First-principles data

1. MgCrF<sub>6</sub> (R-3, rhombohedral): r2SCAN+rVV10 atomic volume 11.5 Å³/atom [lab value: volume = 12.29 Å³/atom (diffraction)]